Formula, Symmetry, System, lab value, Functional, Remark, Result
LiLaBi2(103), P4/nmm, -, -, r2SCAN meta-GGA, -, surface energy 0.7 J/m²
Ti4CN, P21/c, -, -, r2SCAN meta-GGA, -, formation energy -1.1 eV per atom
Zr2Sb, I4/mmm, -, -, r²SCAN+rVV10, -, volume 22 Å³ per atom
K4OI2, I4/mmm, -, -, r2SCAN meta-GGA, -, magnetic moment 0.0 μB per atom
HfMnSi, Pnma, -, -, r2SCAN meta-GGA, -, largest atomic moment 3.06 μB; magnetisation 0.00 T; size of the spin polarisation at Fermi level 0.00 %; lead of parallel spins over the best other order -65 meV per magnetic atom
Ni5Zn, Cmmm, -, -, r2SCAN meta-GGA, -, largest atomic moment 0.65 μB; magnetisation 0.49 T; size of the spin polarisation at Fermi level 63 %; lead of parallel spins over the best other order 29 meV per magnetic atom
SrMg3Ga2(311), C2/m, -, -, r2SCAN meta-GGA, -, surface energy 0.8 J/m²
Hf3CuN, Cmcm, -, -, r2SCAN meta-GGA, -, formation energy -0.9 eV per atom
orthorhombic BaZn2As2(001), -, -, -, r2SCAN meta-GGA, "on (001), next to As, Ba and Zn", energy of H2's fragments side by side in r2SCAN -0.30 eV
Ni5GeSi(102), P4/mmm, without spin polarization, -, r2SCAN meta-GGA, -, work function 4.8 eV
KSmSe2(10-14), R-3m, -, -, r²SCAN+rVV10, 4f levels left out, ionization energy 4.9 eV
Sr8Hf7VN16, C2/m, -, -, DFT (PBEsol), -, formation energy -1.4 eV per atom
Ba3La4O9(201), Cc, -, -, r2SCAN meta-GGA, -, surface energy 0.8 J/m²
KCrO2, R-3m, -, -, r²SCAN+U, -, largest atomic moment 2.49 μB; magnetisation 0.00 T; lead of parallel spins over the best other order -2.3 meV per magnetic atom
Sm2Se2S, Cmcm, -, -, r²SCAN+rVV10, -, shear modulus 34 GPa; Young's modulus 90 GPa
SnIrSe, P21/c, -, -, r²SCAN+rVV10, -, magnetic moment 0.0 μB per atom
Ga3Se4(100), P-43m, -, -, RPBE, relaxed again to a volume 11% larger than its try's, adsorption energy of CO by RPBE -0.05 eV; adsorption energy of COOH by RPBE 0.49 eV; adsorption energy of CO less that of COOH by RPBE -0.53 eV
BiSb3Te6, R3m, -, "BiSb3Te6 (alloy, R-3m): band gap 0.17 eV (FTIR absorption edge)", HSE06 with spin-orbit coupling, -, calculated band gap 0.1 eV
Sc2S3 (scandium(III) sulfide), Fddd, (103) facet, -, r2SCAN meta-GGA, -, surface energy 0.6 J/m²
BaTi6O13, P-1, Pd on Ti's site, -, "the study of a defect (r²SCAN, against HSE06's band edges)", -, "defect's formation energy in mid-gap, under the growth that favours it 0.99 eV"
ordered Hg0.25Zn0.75Te, Pmn21, -, -, r²SCAN+rVV10, -, bulk modulus 50 GPa
InAl2N3, Cmc21, -, -, r2SCAN meta-GGA, -, magnetic moment 0.0 μB per atom
B19 MoIr, Pmma, -, -, revTPSS, -, magnetic moment 0.0 μB per atom
Li2ZrTeO6, R3, -, -, HSE06 hybrid DFT, -, formation energy -2.2 eV per atom